Computed values

Crystal & Space group & Case & Method & Remark & Largest spin moment on one atom [μB] & expt. \\
\hline
La$_2$O$_2$Se & P-3m1, trigonal & neutral lanthanum vacancy defect, 30-site supercell & DFT-PBEsol & - & 0.134 & - \\
Sr₂LaRuO₆ & R3̄, No. 148 & Ca atom occupying a La lattice site (Ca(La)), 1 in 4 & DFT-PBE & not the ground state & 1.735 & - \\
Cd2Mn3Te5 & R3m & (11-20) surface, 6.8 Å film & DFT-PBEsol & not the ground state & 4.239 & - \\
GeCrTe$_3$ & R-3, rhombohedral & - & rev-vdW-DF2 & - & 3.015 & ordered moment = 3 μB (layered van der Waals crystal, ferromagnetic, single crystal, for Cr, 10 K, magnetization) \\
VSnS$_4$ & P2/m, monoclinic & - & hybrid DFT (HSE06) & - & 1.141 & - \\
Fe$_5$Rh$_4$Co & P4/m, tetragonal & - & PW91 & - & 3.082 & - \\
CrBr$_3$ & R-3, rhombohedral & - & DFT-PBEsol & - & 2.768 & ordered moment = 2.83 μB (rhombohedral BiI3 type, for Cr, polarized neutron diffraction) \\
beta-MnO$_2$ (100) surface & - & t$_{film}$ = 4.5 Å & PW91 & not the ground state & 2.862 & - \\
Mn$_3$Si & Fm-3m, cubic & - & DFT (r2SCAN) & - & 1.702 & ordered moment = 0.2 μB (Heusler type, for Mn, Mn II site, approximate) \\
Sr$_2$GaTaO$_6$ & I4/m, tetragonal & nitrogen-on-oxygen substitution (6-fold site), 1 in every 24 substituted & DFT (r2SCAN) & - & 0.484 & - \\
ordered Ga$_{0.125}$Al$_{0.875}$N & Pm, monoclinic & carbon-on-nitrogen substitution (site 2 of 8), 6.25% C-doped & DFT-PBEsol & - & 0.280 & - \\
CuCrS$_2$ (11-20) surface & R3m, rhombohedral & t$_{film}$ = 5.2 Å & DFT-PBEsol & - & 2.728 & - \\